When Bi2I4O13 (P2_12_12_1) is calculated with r2SCAN+D3, the volume per atom is 15.6 A^3/atom. In experiments on it, the volume is 15.62 Å³/atom (163 K, diffraction).

When AlV4S8 (F-43m) is calculated with PBE0, the volume per atom is 18.4 A^3/atom.

We ran r2SCAN+D4 on KEuSiS4 (P2_1) and found that its volume per atom is 25.2 A^3/atom. In experiments on it, the volume is 24.64 Å³/atom (170 K, diffraction).

We ran revPBE on manganese metasilicate (MnSiO3) (P2_1/c) and found that its volume per atom is 15.4 A^3/atom. When MnSiO3 (P21/c) is measured, the volume is 11.39 Å³/atom (diffraction).

When bis-boronic acid (H4B2O4) (P2_1/c) is calculated with r2SCAN+D3, the volume per atom is 8.6 A^3/atom. When it is measured, the volume is 8.98 Å³/atom (273 K, diffraction).

We ran RPBE on Rh2S3 (Pbcn) and found that its volume per atom is 16.3 A^3/atom. In experiments on it, the volume is 15.54 Å³/atom (diffraction).

When CaCu5-type LaNi5 (P6/mmm) is calculated with DFT-LDA, the volume per atom is 13.2 A^3/atom. Experimentally, LaNi5 (P6/mmm) has a volume of 14.46 Å³/atom (diffraction).

When FeGe2 (I4/mcm) is calculated with HSE06+D3, the volume per atom is 14.1 A^3/atom.

When cubic rubidium borohydride (F-43m) is calculated with revTPSS, the volume per atom is 14.1 A^3/atom.

When CsMnBr3 (P63/mmc) is calculated with PBE0, the volume per atom is 34.5 A^3/atom. When it is measured, the volume is 32.76 Å³/atom (diffraction).

We ran r2SCAN0 on lithium thiogallate (LiGaS2) (Pna2_1) and found that its volume per atom is 19.9 A^3/atom. Experimentally, it has a volume of 19.90 Å³/atom (diffraction).

We ran r2SCAN+rVV10 on Pd2TiIn (Fm-3m) and found that its volume per atom is 16.2 A^3/atom.

When γ-silver(I) tungstate is calculated with PBE+U, the volume per atom is 15.3 A^3/atom.

When Pb3BiV3O12 (Cc) is calculated with HSE06+D3, the volume per atom is 16.0 A^3/atom.

We ran BLYP on BiCu3O2(SeO3)2Cl francisite and found that its volume per atom is 16.3 A^3/atom. Experiment gives it a volume of 14.73 Å³/atom (diffraction).

We ran optB86b-vdW on CrB-type ScSi (Cmcm) and found that its volume per atom is 17.9 A^3/atom.

We ran DFT-LDA on FeB-type YNi (Pnma) and found that its volume per atom is 18.6 A^3/atom. In the lab, YNi (Pnma) shows a volume of 20.34 Å³/atom (diffraction).

We ran vdW-DF3-opt2 on rock salt strontium oxide and found that its volume per atom is 17.0 A^3/atom. As measured, it has a volume of 17.19 Å³/atom (298 K, diffraction).

When bismuth thiophosphate (BiPS4) (Ibca) is calculated with PBE+D3, the volume per atom is 23.1 A^3/atom. Measurements on BiPS4 (Ibca) find a volume of 24.13 Å³/atom (diffraction).

When olivine LFP is calculated with r2SCAN meta-GGA, the volume per atom is 10.3 A^3/atom. When LiFePO4 (Pnma) is measured, the volume is 10.41 Å³/atom (293 K, diffraction).

When Na2Zn3(SeO3)4 (C2/c) is calculated with revTPSS, the volume per atom is 14.5 A^3/atom. When Na2Zn3(SeO3)4 (C2/c) is measured, the volume is 14.16 Å³/atom (293 K, diffraction).

We ran RPBE on D023 HfAl3 (I4/mmm) and found that its volume per atom is 17.6 A^3/atom.

We ran r2SCANh on cerussite (lead carbonate) and found that its volume per atom is 13.4 A^3/atom. In experiments on PbCO3 (Pnma), the volume is 13.54 Å³/atom (diffraction).

We ran r2SCAN meta-GGA on GdIn3 (Pm-3m) and found that its volume per atom is 25.0 A^3/atom.

When YAu2 (I4/mmm) is calculated with revPBE+D3, the volume per atom is 20.1 A^3/atom.

We ran PET-OMATPES (a learned potential that was trained on r2SCAN), at its own relaxed structure and not DFT's on B2 YAu (Pm-3m) and found that its volume per atom is 23.0 A^3/atom. Measurements on it find a volume of 22.54 Å³/atom (diffraction).

We ran BLYP on CsCl-type ScAg and found that its volume per atom is 21.1 A^3/atom. Experiment gives ScAg (Pm-3m) a volume of 19.86 Å³/atom (diffraction).

When cubic double perovskite Ba2YbTaO6 is calculated with PBE+D3, the volume per atom is 14.9 A^3/atom. In experiments on Ba2YbTaO6 (Fm-3m), the volume is 14.77 Å³/atom (diffraction).

We ran GGA-PBE on CsTa3O6(SeO3)2 (P-3m1) and found that its volume per atom is 16.6 A^3/atom. Measurements on it find a volume of 15.47 Å³/atom (293 K, diffraction).

When CsCl-type ammonium chloride (P-43m) is calculated with MS2, the volume per atom is 9.4 A^3/atom.

We ran r2SCAN meta-GGA on SrMgSnSe4 (Fdd2) and found that its volume per atom is 29.3 A^3/atom. Experiment gives SrMgSnSe4 (Fdd2) a volume of 28.47 Å³/atom (293 K, diffraction).

When Nd3Ga3Ge2O10S3 (P-62c) is calculated with SCAN, the volume per atom is 15.3 A^3/atom.